Computed values

Task: estimate the hybrid DFT (HSE06) result for rock-salt RbBr (Fm-3m).
Answer: computed min. direct gap 5.413 eV
As measured, RbBr (Fm-3m) has a band gap of 7.4 eV (rocksalt).

Task: estimate the DFT-PBEsol result for CdP2 (P43212) (on the lattice of ZnP2).
Answer: computed min. direct gap 1.341 eV

Task: estimate the SCAN result for GaAl4P5 (Imm2).
Answer: computed min. direct gap 1.953 eV

Q: What does PBEsol+D3(BJ) give for InGaSe2 (R3m)?
A: The computed min. direct gap is 0.380 eV.

Task: estimate the GW (G0W0@PBE) result for hexagonal La2O3 (P-3m1) (+3% biaxial strain in the (0001) plane, other dimensions held).
Answer: computed min. direct gap 5.305 eV
As measured, La2O3 (C-form, Ia-3) has an optical gap of 5.6 eV (film, onset of strong absorption, UV absorption edge).

Q: What does DFT-PBE give for CdZnSe2 (P3m1)?
A: The computed min. direct gap is 0.618 eV.
Measurements on CdZnSe2 (alloy, F-43m) find a band gap of 2.1 eV (experimental value quoted from Adachi's 2009 compilation).

Q: What does HSE06@PBE give for rutile SnO2 (+2% uniaxial strain along [001], other dimensions held)?
A: The computed min. direct gap is 2.427 eV.
Experimentally, unstrained SnO2 (tetragonal, P42/mnm) has a band gap of 3.6 eV.

Q: What does hybrid DFT (HSE06) give for SrZr3O6 (R32) (at 15 GPa) (remark: doubtful: the step to a band edge, which was taken from another method's bands, may not hold here)?
A: The computed min. direct gap is 0.594 eV.